SiC (space group Cmc2$_1$, orthorhombic), boron substituting for carbon ($\mathrm{B_{C}}$) (site 1 of 2), under +2% of biaxial strain in the (11-20) plane, 1 in 16 by PET-OMAD-S+D3(BJ) (machine-learned potential) -> substitutional energy 1.80 eV
Ga$_5$AlAsSb$_5$ (space group Pmm2, orthorhombic), neutral antisite gallium on the antimony sublattice ($\mathrm{Ga_{Sb}}$) (site 5 of 5), 24-atom cell, from the pure elements by r²SCAN (remark: doubtful: it includes the strain energy of another functional's geometry) -> E$_{form}$ 1.24 eV
YAgMg (space group P-62m, hexagonal) by GGA-PBEsol -> formation energy per atom -0.13 eV per atom
VCo$_2$NiSi$_2$ (space group Pmn2$_1$, orthorhombic), (100) facet, 5.4 Å film by GGA-PBE -> work function φ 4.73 eV
In6TeSe2S3 (space group Cm), sheet, 1 layer by r2SCAN+D3(BJ) (remark: doubtful: it includes the strain energy of another functional's geometry) -> cleavage energy E$_{cl}$ 0.24 J m⁻²
CoNiCu (space group I4mm, tetragonal), (100) facet, 3.7 Å film by EAM (force field) -> surface energy γ 2.04 J m⁻²
beta-GaS, ultrathin sheet, 4 layers by PET-MAD-S 1.6+D3(BJ) (machine-learned potential) -> cleavage energy E$_{cl}$ 0.31 J m⁻²
RbAlO$_2$ (space group Pna2$_1$, orthorhombic), (100) facet, 8.5 Å film by GGA-PBEsol (remark: doubtful: it includes the strain energy of another functional's geometry) -> surface energy γ 0.80 J m⁻²
Ta$_2$SSe$_3$ (space group P3m1, trigonal), arsenic substituting for selenium ($\mathrm{As_{Se}}$) (site 3 of 3), 1 in 12 by r2SCAN+D3(BJ) -> lattice constant a 3.419 Å, mean distance between the dopant and its 3 nearest neighbours 2.581 Å, change in average atomic volume -0.771 %
LiBeAs (space group P4/nmm, tetragonal), (100) facet, 9.4 Å film by DFT-LDA (remark: doubtful: it includes the strain energy of another functional's geometry) -> surface energy γ 0.77 J m⁻²
MgTiO$_3$, film with its surfaces parallel to the (0001) planes, about 9 Å thick, with Sn for the outermost Ti by HSE -> ionisation energy 6.63 eV
GeSi$_2$C$_2$Sn (space group P3m1, trigonal), neutral tin vacancy ($\mathrm{V_{Sn}}$), 24-atom cell by revTPSS -> average DOS within approximately ±0.4 eV of the Fermi level 0.242 states/eV per atom
NbSiC$_2$ (space group R3m, rhombohedral) by GGA-PBEsol -> lattice constant a 3.185 Å, length of lattice vector c 16.59 Å
monoclinic CuF$_2$ by GGA-PBE -> volume 11.8 Å³/atom; vs experimental value: volume = 11.57 Å³/atom (diffraction)
InGa5As6 (space group Cm), (010) surface, 6.2 Å film by GGA-PBE -> ionisation energy 5.06 eV
post-perovskite CaIrO$_3$ by GGA-PBEsol -> lattice constant a 3.173 Å, b lattice parameter 9.676 Å, length of lattice vector c 7.247 Å; vs experimental value: a = 3.147, b = 9.863, c = 7.299 Å (post-perovskite, Cmcm setting, quoted from earlier work, on the paper's own axes)
chalcopyrite MgSnAs$_2$, (110) facet, 8.6 Å film by PBE+D3 -> CBM depth below vacuum 4.25 eV
Hg$_2$TeSe (space group P-4m2, tetragonal) by PBE+D4 -> volume 32.7 Å³/atom
beta-Si$_3$N$_4$, (0001) facet, 5.9 Å film by DFT-LDA -> CBM depth below vacuum 4.05 eV; vs experimental value: Si3N4 (amorphous): electron affinity = 2.1 eV
InGa$_2$Al$_3$N$_6$ (space group Cm, monoclinic) by GGA-PBEsol -> volume 11.5 Å³/atom
WMo$_2$S$_3$Se$_3$ (space group Cm, monoclinic) by MACE-MPA-0+D3(BJ) (machine-learned potential) -> volume 18.9 Å³/atom
TiHfCN (space group R-3m, rhombohedral), boron substituting for carbon ($\mathrm{B_{C}}$), 25% B by GGA-PBE -> average DOS within approximately ±0.4 eV of the Fermi level 0.363 states/eV per atom
NbSnS2Se2 (space group Cm), sheet, 1 layer by PBE+D3(BJ) -> cleavage energy E$_{cl}$ 0.43 J m⁻²
TlBiSSe (space group C2/m, monoclinic), (100) facet, 7.5 Å film by rev-vdW-DF2 -> CBM depth below vacuum 3.62 eV
bcc Mo, (111) facet, 9.9 Å film by GGA-PBEsol -> surface energy γ 3.31 J m⁻²; vs experimental value: Mo (bcc, Im-3m): mean surface energy = 2.2 J/m²
BiBr$_3$, ultrathin sheet by LAK -> CBM depth below vacuum 3.90 eV
HfWN2 (space group P-6m2), O substituting for N, 5.56% O by GGA-PBE -> average DOS within approximately ±0.4 eV of the Fermi level 0.247 states/eV per atom
Mg$_3$SbBi (space group P3m1, trigonal), indium substituting for magnesium ($\mathrm{In_{Mg}}$) (next to 3 Bi and 3 Sb), under -0.8% of biaxial strain in the (0001) plane, 1 in 18 by PET-MAD-S 1.6 (machine-learned potential) -> substitutional energy 0.93 eV
InGa$_2$Al$_3$Te$_6$, neutral tellurium vacancy ($\mathrm{V_{Te}}$) (next to 3 Al) in a sheet, 36-atom cell by PBEsol+D3 (remark: doubtful) -> ionisation energy 5.06 eV
CsRbCaZnBr$_6$ (space group F-43m, cubic) by GGA-PBE -> volume 34.0 Å³/atom
rock-salt HfC (space group Fm-3m, cubic), (001) facet, 9.2 Å film by vdW-DF2 -> work function φ 3.96 eV; vs experimental value: HfC (Fm-3m): work function = 3.3 eV (approximate value)
WTiC$_2$ (space group R-3m, rhombohedral), (11-20) facet, 7.6 Å film by GGA-PBEsol -> average distance from each atom to its closest neighbor 2.077 Å, z$_{max}$ − z$_{min}$ of the slab's atomic positions 6.180 Å, shortest interatomic distance d$_{min}$ 2.004 Å